At the DFT (PBEsol) level, Fe1 Ge3 Se2 Te2 in Cm (remark: not the ground state) shows an average volume per atom of 22 Å³ per atom.

According to r2SCAN+D4, Cu2 O4 Si1 in I-42d ((001)-plane biaxial strain: +1.6%) has an average volume per atom of 11 Å³ per atom.

At the optB88-vdW level, Pt3 S1 Se4 Te1 in Cm shows an average volume per atom of 23 Å³ per atom.

At the LAK level, Fe1 Mn2 Ni1 in Pmm2 shows an average volume per atom of 11 Å³ per atom.

At the DFT (LDA) level, F6 Na1 Sc1 Sr1 in P312 shows an average volume per atom of 15 Å³ per atom.

According to DFT (PBEsol), MgZn4SeTe4 in Imm2 has an average volume per atom of 28 Å³ per atom.

At the DFT (r2SCAN) level, Zn3HgW2O8 in P1 (+1.2% uniaxial strain along [001]) shows an average volume per atom of 14 Å³ per atom.

According to HSE03, PtCu2 in Cmcm has an average volume per atom of 13 Å³ per atom.

According to rVV10, InSbS3 in Cmc21 has an average volume per atom of 25 Å³ per atom.

According to optB88-vdW, AgCuIn in I4mm has an average volume per atom of 18 Å³ per atom.

Measurements on unstrained Pt1 V1 (P4/mmm) find a volume of 14.08 Å³/atom (diffraction). According to hybrid DFT (HSE06), Pt1 V1 in P4/mmm ((001)-plane biaxial strain: -2%) has an average volume per atom of 13 Å³ per atom.

At the rVV10 level, Ga2 In2 S1 Se3 in Pm ((001)-plane biaxial strain: -2%) shows an average volume per atom of 27 Å³ per atom.